First-principles data

CdHgS2 (P-4m2, no. 115) | DFT-PBE | G_VRH 16.40 GPa | VRH-averaged elastic modulus E 44.41 GPa | elastic constant C11 78.89 GPa | elastic constant C12 29.43 GPa | elastic constant C13 44.63 GPa
Ga3In2P5 (C2, no. 5), using the In2Ga3As5 cell parameters | DFT-PBE | G_VRH 35.56 GPa | VRH-averaged elastic modulus E 80.58 GPa | Poisson's ratio (Hill) 0.133 | longitudinal sound velocity v_l (polycrystalline) 4.701 km/s | isotropic aggregate V_S 3.058 km/s
As3Ga2In (P3m1, no. 156) | PET-OMat-S (machine-learned potential) | G_VRH 31.29 GPa | VRH-averaged elastic modulus E 78.69 GPa | elastic constant C11 99.24 GPa | elastic constant C12 33.13 GPa | elastic constant C13 27.30 GPa | elastic constant C33 112.5 GPa
CuAu-ordered InGaSb2 (P-4m2) | DFT-PBEsol (remark: doubtful: the k-mesh, or the interpolation on it, may be too coarse) | G_VRH 22.64 GPa | VRH-averaged elastic modulus E 58.27 GPa | elastic constant C11 76.49 GPa | elastic constant C12 26.32 GPa | Poisson's ratio (Hill) 0.287 | H_V (empirical estimate) 3.419 GPa
silver antimony sulfide (R3m, no. 160) | PET-OMat-S (machine-learned potential) | G_VRH 9.98 GPa | VRH-averaged elastic modulus E 28.21 GPa | elastic constant C11 70.50 GPa | elastic constant C12 33.74 GPa | elastic constant C13 46.50 GPa | elastic constant C33 118.8 GPa
GeBrI (P3m1) | rev-vdW-DF2 | G_VRH 10.29 GPa | VRH-averaged elastic modulus E 25.99 GPa | elastic constant C11 44.28 GPa | elastic constant C12 12.12 GPa | elastic constant C13 9.63 GPa
AlBiLuO6Sc (R3, no. 146) | SevenNet-l3i5 (machine-learned potential) | G_VRH 65.02 GPa | VRH-averaged elastic modulus E 169.5 GPa | elastic constant C11 269.5 GPa | elastic constant C12 136.3 GPa | elastic constant C13 87.51 GPa | elastic constant C33 178.6 GPa
BaCl2 (P-3m1) | PET-OMAD-S+D3(BJ) (machine-learned potential) | G_VRH 30.70 GPa | VRH-averaged elastic modulus E 58.62 GPa | total-energy difference E − E_Pnma 161.0 meV atom⁻¹ | Poisson's ratio (Hill) -0.045
GaSb (F-43m), on the lattice of InSb | PET-OMat-S (machine-learned potential) | G_VRH 20.76 GPa | VRH-averaged elastic modulus E 43.39 GPa | elastic constant C11 37.85 GPa | elastic constant C12 4.92 GPa | elastic constant C44 24.24 GPa | Poisson's ratio (Hill) 0.045 [experiment: unstrained GaSb (sphalerite, F-43m): Young's modulus 76 GPa, Poisson's ratio 0.3; unstrained GaSb (zincblende, F-43m): shear modulus 35.4 GPa (isotropic polycrystal average)]
sodium scandium tetrafluoride (R-3m, no. 166) | SevenNet-0 (machine-learned potential) | G_VRH 28.02 GPa | VRH-averaged elastic modulus E 72.86 GPa | elastic constant C11 114.1 GPa | elastic constant C12 60.35 GPa | elastic constant C13 33.85 GPa | elastic constant C33 80.67 GPa
GaInP2 (P-4m2, no. 115), using the InGaAs2 cell parameters | SevenNet-0 (machine-learned potential) | G_VRH 28.92 GPa | VRH-averaged elastic modulus E 66.20 GPa | elastic constant C11 71.81 GPa | elastic constant C12 11.26 GPa | elastic constant C13 12.28 GPa | elastic constant C33 64.50 GPa
CMoTi (P31m, no. 157) | PET-MAD-S 1.6 (machine-learned potential) | G_VRH 104.3 GPa | VRH-averaged elastic modulus E 267.7 GPa | elastic constant C11 338.6 GPa | elastic constant C12 133.2 GPa | elastic constant C13 140.1 GPa | elastic constant C33 343.6 GPa
AgCuNiSn (Pmm2, no. 25) | PET-OMat-S (machine-learned potential) (remark: doubtful: it relaxed to a cell whose proportions differ from the given one's by over 8%) | G_VRH 21.62 GPa | VRH-averaged elastic modulus E 60.74 GPa | Poisson's ratio (Hill) 0.405 | longitudinal sound velocity v_l (polycrystalline) 3.803 km/s | isotropic aggregate V_S 1.522 km/s | elastic-constant Debye temperature T_D 205.8 K
AgHF2 (R-3m) | SevenNet-0 (machine-learned potential) | G_VRH 3.50 GPa | VRH-averaged elastic modulus E 10.18 GPa | elastic constant C11 36.76 GPa | elastic constant C12 31.81 GPa | elastic constant C13 36.28 GPa | elastic constant C33 59.91 GPa
CoMn2Pd (P4/mmm, no. 123) | PET-OMat-S (machine-learned potential) | G_VRH 65.02 GPa | VRH-averaged elastic modulus E 170.7 GPa | elastic constant C11 200.6 GPa | elastic constant C12 129.8 GPa | elastic constant C13 124.9 GPa | elastic constant C33 208.9 GPa
MoO8W3 (P-6m2, no. 187) | rVV10 | G_VRH 59.29 GPa | VRH-averaged elastic modulus E 150.8 GPa | elastic constant C11 490.9 GPa | elastic constant C12 167.6 GPa | elastic constant C13 14.42 GPa
KO6ScZr2 (Amm2, no. 38) | MACE-MPA-0 (machine-learned potential) | G_VRH 30.74 GPa | VRH-averaged elastic modulus E 85.02 GPa | Poisson's ratio (Hill) 0.383 | longitudinal sound velocity v_l (polycrystalline) 6.302 km/s | isotropic aggregate V_S 2.746 km/s | elastic-constant Debye temperature T_D 376.3 K
AsSiW (P4/nmm, no. 129) | PET-OMAD-S (machine-learned potential) | G_VRH 75.25 GPa | VRH-averaged elastic modulus E 197.9 GPa | elastic constant C11 212.4 GPa | elastic constant C12 163.8 GPa | elastic constant C13 133.4 GPa | elastic constant C33 331.2 GPa
CsTlTiBr6 (P3m1) | PET-MAD-S 1.6 (machine-learned potential) | G_VRH 4.61 GPa | VRH-averaged elastic modulus E 12.12 GPa | elastic constant C11 28.27 GPa | elastic constant C12 10.87 GPa | elastic constant C13 2.41 GPa | elastic constant C33 16.36 GPa
Al2AsP (R3m, no. 160), using the Ga2PAs cell parameters | MACE-MPA-0+D3(BJ) (machine-learned potential) | G_VRH 38.50 GPa | VRH-averaged elastic modulus E 101.6 GPa | elastic constant C11 154.3 GPa | elastic constant C12 67.03 GPa | elastic constant C13 58.61 GPa | elastic constant C33 165.4 GPa
Ag2AsPbSr2 (P-6m2, no. 187) | PET-MAD-S 1.6 (machine-learned potential) | G_VRH 23.31 GPa | VRH-averaged elastic modulus E 59.54 GPa | elastic constant C11 94.06 GPa | elastic constant C12 50.60 GPa | elastic constant C13 22.79 GPa | elastic constant C33 51.50 GPa
W (Fm-3m) | EAM (force field) (remark: doubtful: the cell is unstable against strain in DFT) | G_VRH 69.47 GPa | VRH-averaged elastic modulus E 183.0 GPa | elastic constant C11 219.7 GPa | elastic constant C12 140.4 GPa | elastic constant C44 101.1 GPa [experiment: W (Im-3m): shear modulus 150 GPa (soft); W (bcc, Im-3m): Young's modulus 407 GPa (293 K)]
FeKSSe (Cc, no. 9) | MACE-MPA-0 (machine-learned potential) (remark: not the ground state) | G_VRH 7.42 GPa | VRH-averaged elastic modulus E 19.66 GPa
CdZnS2 (P3m1) | PET-OMAD-S (machine-learned potential) | G_VRH 23.28 GPa | VRH-averaged elastic modulus E 62.48 GPa | elastic constant C11 94.72 GPa | elastic constant C12 50.76 GPa | elastic constant C13 45.53 GPa | elastic constant C33 122.7 GPa
CaHfPt10 (P6/mmm, no. 191) | PET-OMat-S (machine-learned potential) | G_VRH 69.11 GPa | VRH-averaged elastic modulus E 184.8 GPa | elastic constant C11 273.2 GPa | elastic constant C12 147.6 GPa | elastic constant C13 127.8 GPa | elastic constant C33 348.4 GPa
O6PbSrZr2 (Fm-3m, no. 225) | DFT-PBEsol | G_VRH 91.46 GPa | VRH-averaged elastic modulus E 232.4 GPa | elastic constant C11 335.2 GPa | elastic constant C12 85.49 GPa | elastic constant C44 74.12 GPa
AuIrLi (Imma, no. 74) | PET-OMat-S (machine-learned potential) | G_VRH 49.14 GPa | VRH-averaged elastic modulus E 128.4 GPa
zinc-blende aluminum phosphide | DFT-r2SCAN | G_VRH 52.01 GPa | VRH-averaged elastic modulus E 131.1 GPa | elastic constant C11 137.9 GPa | elastic constant C12 67.49 GPa | elastic constant C44 67.57 GPa
Ga3AlAs2Bi2 (Cm) | SevenNet-0 (machine-learned potential) | G_VRH 15.50 GPa | VRH-averaged elastic modulus E 41.40 GPa | Poisson's ratio (Hill) 0.336 | longitudinal sound velocity v_l (polycrystalline) 3.253 km/s | isotropic aggregate V_S 1.617 km/s | elastic-constant Debye temperature T_D 177.6 K
beryllium telluride (F-43m, no. 216) | PET-OMAD-S (machine-learned potential) | G_VRH 38.43 GPa | VRH-averaged elastic modulus E 94.54 GPa | elastic constant C11 94.59 GPa | elastic constant C12 40.26 GPa | elastic constant C44 48.49 GPa | Poisson's ratio (Hill) 0.230 [experiment: BeTe (F-43m): C11 89 GPa (film, Raman frequencies of folded acoustic phonons)]
delafossite copper aluminum oxide (R-3m, no. 166) | PET-OMat-S (machine-learned potential) | G_VRH 74.35 GPa | VRH-averaged elastic modulus E 194.0 GPa | elastic constant C11 279.0 GPa | elastic constant C12 70.85 GPa | elastic constant C13 81.64 GPa | elastic constant C33 526.8 GPa
AsGaIn2P2 (P3m1, no. 156) | DFT-PBEsol | G_VRH 33.29 GPa | VRH-averaged elastic modulus E 85.45 GPa | elastic constant C11 114.0 GPa | elastic constant C12 42.49 GPa | elastic constant C13 37.13 GPa | elastic constant C33 130.9 GPa